Experiment gives bulk TaNO (P21/c) a smallest direct gap of 2.67 eV (powder, optical). Within hybrid DFT (HSE06), a (110)-oriented beta-TaNO surface (P2<sub>1</sub>/c) (10.5 Å thick) is found to have a calculated E<sub>g</sub>^dir of 2.918 eV. a (010)-oriented Pb<sub>3</sub>SeTe<sub>2</sub> surface (Pmmn) (6.4 Å thick) was studied in HSE12, where its calculated E<sub>g</sub>^dir equals 1.826 eV. Within hybrid DFT (HSE06), TaVO5 (P4/n) is found to have a calculated E<sub>g</sub>^dir of 3.274 eV. Within hybrid DFT (HSE06), the (010) surface of Ca6S5 (C2/m) (17.9 Å film) is found to have a calculated E<sub>g</sub>^dir of 1.138 eV.